DFT results

At the HSE06 level, double perovskite Sr2InOsO6 shows a theoretical least direct gap of 2.54 eV.

At the HSE06 level, LaY3Sc4O12 (Pm) shows a theoretical least direct gap of 6.14 eV and a theoretical band gap with spin-orbit coupling of 6.14 eV.

According to r2SCAN, La6IrO12 (R-3, No. 148) has a theoretical least direct gap of 1.47 eV.

According to r2SCAN, Mg2GaAsN4 (Pmn21, No. 31) has a theoretical least direct gap of 2.63 eV.

According to HSE06, Cd3TeO6 (P21/c, No. 14) has a theoretical least direct gap of 2.38 eV.

In the lab, Bi0.5Y0.5VO4 (alloy, I41/amd) shows a band gap of 2.7 eV (diffuse reflectance onset). At the r2SCAN level, YBiV2O8 (I-4m2, No. 119) shows a theoretical least direct gap of 3.40 eV.

According to HSE06, SiTeS (C2/m, No. 12) has a theoretical least direct gap of 2.32 eV and a theoretical band gap with spin-orbit coupling of 1.88 eV.

Experimentally, BaTe (Fm-3m) has a density of 5.13 g/cm³ (298 K). According to HSE06, NaCl-type BaTe has a theoretical least direct gap of 2.74 eV, a theoretical band gap with spin-orbit coupling of 2.04 eV, a density of 5.03 g/cm³ and an energy above competing phases of -298 meV/atom.